DFT results

1. ZrAlCN (P3m1, #156): r²SCAN volume 12.3 Å³ per atom
2. spinel silver orthomolybdate: r²SCAN energy of formation -1.32 eV per atom [expt.: formation enthalpy -1.245 eV per atom]
3. Sc<sub>4</sub>Al<sub>2</sub>N<sub>3</sub>(0001) surface (P-3m1, #164): r²SCAN work function 4.48 eV
4. In2Ta4O11 (R-3c), (10-14) surface: r²SCAN surface energy 0.76 J/m²
5. Zr<sub>33</sub>PdAu<sub>11</sub>C<sub>30</sub>(0001) surface (P31m, #157): RPBE adsorption energy of H by RPBE 0.10 eV, adsorption energy of OH by RPBE 0.67 eV, adsorption energy of H less that of OH by RPBE -0.56 eV
6. KTa<sub>3</sub>MoSi<sub>8</sub>N<sub>16</sub> (P-6m2, #187): r²SCAN density 5.19 g/cm³, energy above competing phases 24 meV/atom, cohesive energy 6.18 eV/atom
7. UZr<sub>2</sub>C<sub>3</sub> (P-3m1, #164): r²SCAN bulk modulus 200 GPa
8. KCu<sub>2</sub>NbS<sub>4</sub> (Ama2, #40): r²SCAN energy of formation -1.00 eV per atom
9. Sc<sub>2</sub>SbSe (Pnma, #62): r²SCAN energy of formation -1.49 eV per atom
10. TiGeSi (Cmcm, #63): r²SCAN bulk modulus 125 GPa
11. Ta<sub>3</sub>In (P4/nmm, #129): r²SCAN net moment 0.00 μB per atom
12. Sr<sub>2</sub>Ag<sub>5</sub>Sn<sub>3</sub>(101) surface (Ibam, #72): r²SCAN surface energy 0.65 J/m²
13. La<sub>4</sub>Si<sub>3</sub>O<sub>12</sub> (I-43d, #220): r²SCAN density 5.01 g/cm³, energy above competing phases 38 meV/atom, cohesive energy 6.86 eV/atom [expt.: La4Si3O12 (hexagonal, P63/m): density 5.3 g/cm³]
14. Ti<sub>4</sub>N<sub>5</sub>(13-1) surface (P-1, #2): r²SCAN work function 3.76 eV
15. Bi<sub>4</sub>Te<sub>5</sub>S (Cm, #8): vdW-DF-cx volume 32.6 Å³ per atom
16. kesterite Ag<sub>2</sub>CdSnS<sub>4</sub>: r²SCAN electronic permittivity by r2SCAN 6.85
17. NbTcTe(331) surface (F-43m, #216): r²SCAN (remark: may be polar) surface energy 1.75 J/m²
18. SrN<sub>2</sub> (strontium pernitride) (I4/mmm, #139): HSE theoretical band gap 0.91 eV
19. V2SiS4 (Pnma): HSE theoretical least direct gap 2.79 eV
20. LiAgHgGeSe<sub>4</sub> (I-4, #82): HSE theoretical band gap 1.33 eV
21. Ni<sub>2</sub>V<sub>2</sub>O<sub>7</sub> (nickel(II) pyrovanadate) (P-3, #147): HSE theoretical least direct gap 2.49 eV
22. Na2Sr(O2)2 (C2/m): HSE theoretical least direct gap 4.51 eV, theoretical band gap with spin-orbit coupling 4.37 eV, density 3.44 g/cm³, energy above competing phases 24 meV/atom
23. Cu<sub>3</sub>Al<sub>4</sub>PS<sub>6</sub> (R3, #146): r²SCAN theoretical band gap 2.13 eV
24. Mg4W13Ru12 (I-43m), no spin: r²SCAN energy of formation 0.09 eV per atom
25. GeSi<sub>7</sub> (P-43m, #215): HSE theoretical least direct gap 0.96 eV, theoretical band gap with spin-orbit coupling 0.93 eV, density 2.73 g/cm³, energy above competing phases 6 meV/atom
26. Gd<sub>4</sub>GaTe<sub>3</sub> (P2/c, #13): r²SCAN shear modulus 34 GPa, Young's modulus 86 GPa
27. W<sub>2</sub>MoTe<sub>6</sub> (Cmcm, #63): optB86b-vdW density 8.93 g/cm³, energy above competing phases 16 meV/atom
28. Zr<sub>2</sub>CO (P6<sub>3</sub>/mmc, #194): r²SCAN bulk modulus 209 GPa
29. ScZr<sub>5</sub>ZnSb (C2, #5): r²SCAN+rVV10 volume 22.2 Å³ per atom
30. CuNbS3 (Pnma): r²SCAN energy of formation -0.86 eV per atom
31. SnV<sub>2</sub>Br<sub>6</sub> (P312, #149): r²SCAN+rVV10 energy of formation -1.07 eV per atom
32. Al<sub>3</sub>SbTe<sub>6</sub> (P-31c, #163): r²SCAN net moment 0.00 μB per atom